Simulation summary

Sr2AgCuAs2 (P-6m2), Se substituting for As (next to 3 Ag), 1 in 24
functional: r2SCAN+rVV10
calculated largest energy gap near the Fermi level: 0.291 eV
calculated highest occupied to lowest unoccupied eigenvalue gap: 0.000 eV

ScZrSnC (P6_3mc), (11-20)-oriented surface, 5.0 Å film
functional: DFT (r2SCAN)
electronic DOS in a window of about ±0.2 eV centered on the Fermi energy: 0.703 states/eV per atom

Ge3Si6C (Imm2)
functional: BEEF-vdW
electronic DOS in a window of about ±0.4 eV centered on the Fermi energy: 0.061 states/eV per atom

BaGaAl (P4/nmm)
functional: MACE-MPA-0 (machine-learned potential)
GH: 18.68 GPa
Young's modulus (Voigt–Reuss–Hill average): 45.00 GPa
stiffness matrix element C11: 60.13 GPa
stiffness matrix element C12: 14.68 GPa
stiffness matrix element C13: 15.46 GPa
stiffness matrix element C33: 29.38 GPa

NaAlAsO4F (C2/c)
functional: optPBE-vdW
calculated energy band gap: 4.01 eV

CsAlSe2 (C2/c)
functional: SevenNet-l3i5 (machine-learned potential)
V/N: 37.2 Å^3/atom

CaScAuTe3 (P2_1/m), (110)-oriented surface, 10.9 Å film
functional: hybrid DFT (HSE06)
E_vac − E_VBM: 4.87 eV

YbAuSb (P63mc), (10-10) surface, 4.0 Å film
functional: DFT (r2SCAN)
average nearest-neighbor distance: 2.791 Å
z_max − z_min of the slab's atomic positions: 3.737 Å
minimum interatomic distance: 2.674 Å

AsP3 (Pm)
functional: r2SCAN+D3(BJ)
V/N: 20.1 Å^3/atom

SrMgHfPt2 (I-4m2)
functional: DFT (r2SCAN)
electronic DOS in a window of about ±0.4 eV centered on the Fermi energy: 0.622 states/eV per atom

Tl2TeS3 (Pnma)
functional: DFT (r2SCAN)
calculated largest energy gap near the Fermi level: 1.482 eV
calculated highest occupied to lowest unoccupied eigenvalue gap: 1.482 eV
experimental value: smallest direct gap = 1.61 eV (UV/Vis/NIR absorption)

SrS2O6 (R3), 2D sheet, 4 layers
functional: rVV10
calculated direct gap Eg,dir: 4.952 eV

BaAl2Ti2O8 (P-3), (10-11)-oriented surface, 8.2 Å film
functional: HSEsol+SOC
E_vac − E_VBM: 7.64 eV

Mg3CdZn2S6 (Cm), Na substituting for Mg (site 1 of 3), 1 in 9
functional: DFT (r2SCAN)
substitutional energy: 2.86 eV

ordered Mg0.5Zn1.5BiSbN4 (P1)
functional: DFT (PBEsol)
conduction-band effective mass: 0.70 mₑ

BaLa3 (P4/mmm), (110) surface, 7.9 Å film
functional: DFT (r2SCAN)
surface energy: 0.54 J/m^2

NbW4 (C2/m)
functional: PBEsol+DMFT
largest long-lived d-shell local moment in the paramagnetic state: 0.067 μB
largest instantaneous d-shell magnetic moment: 1.699 μB
mass enhancement m*/m: 1.017

MnFe2Ni3 (Amm2), (010)-oriented surface, 3.4 Å film
functional: BEEF-vdW
electronic DOS in a window of about ±0.2 eV centered on the Fermi energy: 1.024 states/eV per atom
spin polarization P close to the Fermi level: -65.44 %
maximum atom-resolved spin moment: 3.842 μB

CmO2 (Fm-3m)
functional: LDA+U
remark: doubtful
electronic DOS in a window of about ±0.4 eV centered on the Fermi energy: 0.536 states/eV per atom
spin polarization P close to the Fermi level: 99.82 %

ordered HfS0.75Se0.75Te0.5 (P1), neutral V_S defect (site 3 of 3), 24-atom cell, from the pure elements
functional: r2SCAN+D3(BJ)
formation energy: 4.83 eV

Hf3RhCu2, thin film exposing the (110) face, about 9 Å thick ({110} on the underlying cubic axes)
functional: hybrid DFT (HSE06)
calculated energy band gap: 0.00 eV

MnGa (R-3m), Si_Ga defect (site 1 of 3), 1 in 13
functional: HISS
electronic DOS in a window of about ±0.4 eV centered on the Fermi energy: 0.384 states/eV per atom
spin polarization P close to the Fermi level: -36.49 %
maximum atom-resolved spin moment: 3.817 μB

Na2Ti6O13 (C2/m), neutral Ti_Na defect, 42-atom cell
functional: DFT (r2SCAN)
maximum atom-resolved spin moment: 1.290 μB

TiNbCo5Al (P4/mmm), neutral Nb_Ti defect, 32-atom cell, from the pure elements
functional: DFT (r2SCAN)
formation energy: 1.21 eV